Simulation summary

SnCdLa2O6 (#14), (001) surface plane, 9.0-Å-thick slab by DFT (PBE) => electron affinity (EA) 3.44 eV
GaIn4P5 (#44), (100) surface plane, 4.1-Å-thick slab by PET-MAD-S 1.6 (machine-learned potential) => E_surf 0.60 J m⁻²
InGaAlP3 (P3m1), (11-20) surface, 5.9 Å film by MS2 => electron affinity (EA) 4.93 eV
face-centered cubic Pd, (110) surface plane, 5.6-Å-thick slab by DFT (PBE) => work function φ 4.95 eV; vs experimental value: work function = 5.07 eV ((110) face, from a review of measurements)
Al3YN4 (#156), (11-20) surface plane, 8.2-Å-thick slab by DFT (PBE) => ionization potential 4.48 eV
ReNbSi (#189), Hf on the Nb site (Hf_Nb), 11.1% Hf doping by DFT (PBEsol) => DOS within ~0.4 eV of EF 0.521 states/eV per atom
Ge11Si4C (Pm), neutral Si vacancy (site 1 of 4), 32-atom cell by GFN1-xTB (tight binding) => DOS within ~0.4 eV of EF 0.297 states/eV per atom
V2TiWO8 (#6) by DFT (LDA) => total magnetic moment per atom 0.26 μB/atom
W (#223), (111) surface plane, 4.0-Å-thick slab by DFT (PBEsol) => E_surf 3.86 J m⁻²; vs experimental value: W (Im-3m): mean surface energy = 2.9 J/m²
GaInSeTe (#8) by PBE+D3(BJ) => formation energy per atom -0.36 eV atom⁻¹
CaC2-II (#15), (010) surface plane, 8.2-Å-thick slab by DFT (LDA) => ionization potential 5.59 eV
PbGe (#216), neutral Ge vacancy defect (Vac_Ge), supercell size: 32 atoms by DFT (PBE) => DOS within ~0.4 eV of EF 0.368 states/eV per atom